DFT results

compound & symmetry & system & lab value & method & remark & result \\
\hline
O9Pb3SnTi2 & Cm, monoclinic & - & - & PBE & doubtful: it includes the strain energy of another functional's geometry & formation energy -1.93 eV per atom \\
CuKS4Y2 & Cmcm, orthorhombic & - & - & HSE06 & - & theoretical smallest direct gap 2.031 eV \\
ZrSi2-type hafnium disilicide & - & - & - & r²SCAN & - & formation energy -0.56 eV per atom \\
Ni4AuAgSn4 & Pm & - & - & r²SCAN & - & theoretical band gap 0.00 eV \\
CHfN5V5 & P3m1, trigonal & using the HfMo5CN5 cell parameters & - & PBE & - & mean distance to the nearest neighbour 2.163 Å; mean distance from the V site to its 6 nearest neighbours 2.171 Å \\
O8Si3Ti & C2, monoclinic & - & - & rSCAN & - & theoretical band gap 5.11 eV \\
GeHfTe4 & Cmc21, orthorhombic & - & optical gap 0.6 eV (assuming an indirect gap, at room temperature, from a Tauc plot of absorption) & r²SCAN+rVV10 & - & theoretical band gap 0.34 eV \\
ordered Sn0.5Ge0.5Sb2Te4 & C2/m, monoclinic & - & - & rVV10 & - & formation energy -0.14 eV per atom \\
ordered Ti3In0.5Al0.5C & P4/mmm, tetragonal & [001], [100] shear strain component = +4.5% & - & PBEsol & - & density of states within about 0.2 eV of the Fermi level 0.640 states/eV per atom; energy relative to the unstrained cell 8.233 meV/atom; shear stress 4.047 GPa \\
Sr2CuO2I2 & - & sheet, +1% biaxial strain in its plane & - & PBE & - & work function 6.09 eV \\
Ni3Pt & Pm-3m, cubic & using the Ni3Fe cell parameters & - & PBEsol & - & bulk modulus 366 GPa \\
GeLaSi & I-4m2, tetragonal & - & - & MACE-MPA-0 (machine-learned potential) & - & formation energy -0.66 eV per atom \\
Cs2FeGaS4 & C2, monoclinic & (001) biaxial strain, ε = +1.5% & - & LDA & - & lattice constant a 7.293 Å; lattice constant b 11.92 Å; lattice constant c 5.590 Å; density 3.850 g/cm³; mean distance to the nearest neighbour 2.558 Å; shortest distance from S to its first shell of neighbours 2.232 Å \\
AlN2Nb & P-6, hexagonal & - & - & PBEsol & - & volume 10.6 Å³ per atom \\
ordered GaSe0.75S0.25 & P3m1, trigonal & -3.6% biaxial (0001) strain at constant perpendicular cell length & - & GW (G₀W₀@PBE) & - & theoretical band gap 1.91 eV \\
VSnS4 & Cmmm & at 6 GPa & - & r²SCAN & - & magnetic moment 0.18 μB per atom \\